alpha-BeI$_{2}$ (Ibam), +1.6% [001] uniaxial strain; PBE+D3(BJ); largest I–ligand distance in the first coordination shell 2.422 Å; mean ε$_{trans}$ -0.283 %
rock-salt TiN (Fm$\bar{3}$m), -0.75% (001) biaxial strain; DFT (PBEsol) (remark: without LO-TO splitting); highest optical phonon frequency at Γ 560 cm-1
cubic Ni$_{3}$Pt (Pm$\bar{3}$m), constrained to the Ni$_{3}$Fe lattice; DFT (PBEsol); K$_{0}$ 366 GPa
1T-PtSe2 (P-3m1), +1.6% biaxial strain in the (0001) plane; DFT (LDA); density of states N(E) averaged over approximately E$_{F}$ ± 0.2 eV 0.250 states/eV per atom
monoclinic GeSi$_{2}$N$_{4}$ (Pm), +1.5% (100) biaxial strain; DFT (PBEsol); hole effective mass m$_{h}$* harmonically averaged over directions 1.136 mₑ
tetragonal La$_{2}$PtVO$_{6}$ (P4/mmm); DFT (PBEsol); density ρ 8.326 g/cm³; mean NN distance 2.121 Å; lattice parameter along the a axis 3.994 Å; cell parameter along the c axis 7.748 Å; avg. NN distance at the Pt site (6 neighbors) 1.991 Å
orthorhombic NbNiP (Pnma); DFT (PBE); average volume per atom 13.1 Å³/atom
berlinite (AlPO$_{4}$), -4.5% [11$\bar{2}$0] uniaxial strain; PET-OMat-S (machine-learned potential); elastic strain energy 5.688 meV per atom; uniaxial normal stress (compression negative) -2.946 GPa
hexagonal SnGe (P6$_{3}$mc); GFN1-xTB (tight binding); lowest ω$_{opt}$(Γ) (< 0 if imaginary) 27.42 cm-1
tetragonal IrCo$_{4}$ (I4/mmm); DFT (PBE); net magnetization 1.25 Bohr magnetons per atom
CsFeMo2O8 (P-3m1, no. 164); DFT (r2SCAN); density ρ 3.730 g/cm³; mean NN distance 1.903 Å; lattice parameter along the a axis 5.720 Å; cell parameter along the c axis 7.992 Å; avg. NN distance at the Fe site (6 neighbors) 1.986 Å; vs observed: a = 5.605, c = 8.012 Å (single crystal, single-crystal X-ray diffraction)
monoclinic Tl$_{6}$AsSbO$_{6}$ (Cm); DFT (PBE); smallest first-neighbour distance of oxygen 1.814 Å; largest O–ligand distance in the first coordination shell 1.992 Å